{"compound": "fluorite-type LaH2", "space_group": "Fm-3m", "method": "r2SCAN", "volume per atom [Å³/atom]": 15.2, "observed": "volume 15.09 Å³/atom (diffraction)"}
{"compound": "SrIr2", "space_group": "Fd-3m", "system": "+1.5% biaxial strain in the (001) plane", "method": "rVV10", "near-Fermi-level density of states (DOS, window half-width ≈ 0.2 eV) [states/eV per atom]": 1.024}